DFT results

SmWO3N (P-1) | r²SCAN (remark: 4f levels left out) | calculated least direct gap: 3.08 eV | calculated band gap with spin-orbit coupling: 3.01 eV
LaB3O6 (Cc, #9) | HSE06 | calculated least direct gap: 7.43 eV | density: 5.12 g/cm³ | energy above competing phases: 79 meV/atom; vs observed: LaB3O6 (monoclinic, C2/c): density 4.18 g/cm³ (single crystal)
CrVO4-type VPO4 (Cmcm, #63), temperature: 300, mass of: V, mass: 109.0 | Boltzmann equation in r2SCAN, with V's mass set to 109 | mean width of the phonons, as a share of their frequency, at 300 K by the Boltzmann equation in r2SCAN, with one element's mass changed: 1.03 % | share of the lattice thermal conductivity that is tunnelling between modes at 300 K by the Boltzmann equation in r2SCAN, with one element's mass changed: 0.91 % | share of the heat-carrying phonons' scattering that is by four-phonon collisions at 300 K by the Boltzmann equation in r2SCAN, with one element's mass changed: 3.2 % | free path beyond which half of the heat is carried at 300 K by the Boltzmann equation in r2SCAN, with one element's mass changed: 74.5 nm
Tc2Re3Mo3Zr4 (R-3m, #166) | the Boltzmann equation for a metal (r2SCAN, scaled by Ziman's formula, with PBEsol's spin-orbit correction) | phonon-limited resistivity at 77 K by Ziman's formula in r2SCAN, with any correction for spin-orbit coupling: 12.48 μΩ cm
Be4HgTe5 (101) surface (I-4m2, #119) | r2SCAN+rVV10 | surface energy: 0.52 J/m2
Bi4Sn4InSb3 (P3m1, #156) | r2SCAN+rVV10 | density: 8.03 g/cm³ | energy above competing phases: 51 meV/atom | cohesive energy: 2.91 eV/atom | states at Fermi level: 0.34 per eV per atom
W8Se9S16 (P-3) | r2SCAN+rVV10 | shear modulus: 27 GPa | Young's modulus: 67 GPa
AlSbO4 (I4_1md, #109), temperature: 300 | Boltzmann equation in PET-MAD, on a structure that the potential relaxed and DFT didn't | mean lattice thermal conductivity at 300 K by the Boltzmann equation in a learned potential: 27.08 W/(m K) | lattice thermal conductivity in its best direction at 300 K by the Boltzmann equation in a learned potential: 32.38 W/(m K) | lattice thermal conductivity in its worst direction at 300 K by the Boltzmann equation in a learned potential: 24.43 W/(m K) | ratio of the best direction's lattice thermal conductivity to the worst's at 300 K by the Boltzmann equation in a learned potential: 1.33 | mean lattice thermal conductivity with one isotope of each element at 300 K by the Boltzmann equation in a learned potential: 27.29 W/(m K) | mean width of the phonons, as a share of their frequency, at 300 K by the Boltzmann equation in a learned potential: 0.77 %
GaScO3 (C2/m, #12), temperature: 300 | Boltzmann equation in the hybrid HSE06 | mean lattice thermal conductivity at 300 K by the Boltzmann equation in HSE06: 22.88 W/(m K) | lattice thermal conductivity in HSE06 at 300 K in the worst direction: 15.8 W/(m K) | ratio of the best direction's lattice thermal conductivity to the worst's at 300 K by the Boltzmann equation in HSE06: 2.13 | mean width of the phonons, as a share of their frequency, at 300 K by the Boltzmann equation in HSE06: 1.01 % | share of the lattice thermal conductivity that is tunnelling between modes at 300 K by the Boltzmann equation in HSE06: 1.34 %
LuVB2O6 (R-3, #148), double counting: following, kelvin: 600 | r2SCAN+DMFT at 600 K, paramagnetic | paramagnet's gap by DMFT: 2.1 eV | paramagnet's largest lasting local moment along one axis by DMFT: 1.98 μB | largest instantaneous local moment along one axis by DMFT: 2.14 μB
MoBi2O6 (Pca2_1, #29) | r2SCANh | calculated band gap: 3.17 eV; vs observed: band gap 2.73 eV (orthorhombic gamma phase (Aurivillius), powder, UV-Vis diffuse reflectance)
Ti5ON4 (I4/m, #87) | r²SCAN | formation energy: -2.10 eV/atom
SnIn3Cu2 (Pn-3m, #224) | r²SCAN | net magnetic moment: 0.00 μB/atom
BaMn2OTe2 (Pmmn) | r2SCAN+rVV10 | spin-phonon shift at Γ: 28 cm⁻¹ | lowest optical vibration at Γ in either order: 47 cm⁻¹
TlLi3F6 (P31c, #159) | HSE06 | calculated least direct gap: 5.21 eV
Ge3SiO8 (Cmmm, #65) | HSE06 | calculated least direct gap: 4.51 eV | calculated band gap with spin-orbit coupling: 4.51 eV